{"formula": "Mg3Zn5S8 (magnesium zinc sulfide)", "sg": "Pm", "xc": "HSE06@PBE", "calculated smallest direct gap [eV]": 3.688}
{"formula": "cubic aluminum arsenide", "case": "[001] axis strained uniaxially by +3%", "xc": "HSE06@PBE", "calculated smallest direct gap [eV]": 2.351, "measured": "unstrained AlAs (F-43m): smallest direct gap = 3.02 eV (at room temperature)"}
{"formula": "Ca4PSbO", "sg": "I4mm", "xc": "r2SCAN+rVV10", "calculated smallest direct gap [eV]": 1.615}
{"formula": "YLuTa2O8", "sg": "C2", "xc": "PBE", "calculated smallest direct gap [eV]": 4.181}
{"formula": "MgZnSc4O8", "sg": "F-43m", "case": "on the lattice of MgZnGa4O8", "xc": "PBEsol", "calculated smallest direct gap [eV]": 3.755}
{"formula": "ScBiO2Te", "sg": "I4mm", "case": "biaxial ε_∥ = -1%, (110) plane", "xc": "PW91", "calculated smallest direct gap [eV]": 1.721}
{"formula": "cubic perovskite calcium stannate", "sg": "Pm-3m", "xc": "r²SCAN", "remark": "doubtful", "calculated smallest direct gap [eV]": 3.585}
{"formula": "MgInAlO4 (magnesium indium aluminum oxide)", "sg": "R3m", "xc": "PBE+D3(BJ)", "calculated smallest direct gap [eV]": 2.644}
{"formula": "hexagonal diamond silicon", "sg": "P63/mmc", "case": "biaxial ε_∥ = +3%, (0001) plane", "xc": "GW (G0W0@LDA)", "calculated smallest direct gap [eV]": 1.049, "measured": "unstrained Si (phase not stated): smallest direct gap = 3.4 eV (4.2 K, at Γ point)"}
{"formula": "vacancy-ordered double perovskite Rb2TeCl6", "sg": "Fm-3m", "case": "-1.2% biaxial strain in the (001) plane", "xc": "PBEsol", "calculated smallest direct gap [eV]": 2.772}
{"formula": "wurtzite copper(I) chloride", "sg": "P63mc", "case": "biaxial ε_∥ = +1.5%, (0001) plane", "xc": "PBEsol", "calculated smallest direct gap [eV]": 0.561, "measured": "unstrained CuCl (F-43m): band gap = 3.39 eV (2 K)"}
{"formula": "SnSi7", "sg": "R3m", "case": "+2% biaxial strain in the (0001) plane", "xc": "PBEsol", "remark": "doubtful: the gap is so narrow that the bands may be crossed or inverted", "calculated smallest direct gap [eV]": 0.148}
{"formula": "NaHF2", "sg": "R-3m", "xc": "r²SCAN", "calculated smallest direct gap [eV]": 7.990}
{"formula": "MgCd2Te3 (magnesium cadmium telluride)", "sg": "Cmc21", "xc": "r²SCAN", "calculated smallest direct gap [eV]": 1.778}
{"formula": "Lu4Y2O9", "sg": "R3", "xc": "r²SCAN", "calculated smallest direct gap [eV]": 4.865}
{"formula": "ScGe2SbS5", "case": "nanosheet, in-plane ε_xx = ε_yy = -1%", "xc": "TPSS", "calculated smallest direct gap [eV]": 0.929}